When NaMgAs in P4/nmm is calculated with PET-OMAD-S (machine-learned potential), the volume is 22.8 Å³ per atom. In experiments on it, the volume is 23.18 Å³/atom (diffraction).
We ran PBEsol on W3Ag in Pm-3m and found that its volume is 15.6 Å³ per atom.
We ran optB88-vdW on PtCuAl2 in P3m1 and found that its volume is 15.0 Å³ per atom.
We ran RPBE+D3 on zinc-blende BAs and found that its volume is 13.9 Å³ per atom. Experiment gives BAs (F-43m) a volume of 13.63 Å³/atom (diffraction).
We ran PBEsol on Nb3Sb in Pm-3n (at 6 gigapascals) and found that its volume is 17.4 Å³ per atom. In the lab, Nb3Sb (Pm-3n) at ambient pressure shows a volume of 18.24 Å³/atom (diffraction).
When Pb2SnS3 in I4/mmm is calculated with LDA, the volume is 24.8 Å³ per atom.
When Nb2C in P-3m1 is calculated with PET-OMat-S (machine-learned potential), the volume is 14.3 Å³ per atom.
We ran PBEsol on cubic BaF2 in Fm-3m (remark: doubtful) and found that its volume is 19.2 Å³ per atom. Experimentally, BaF2 (Fm-3m) has a volume of 19.86 Å³/atom (diffraction).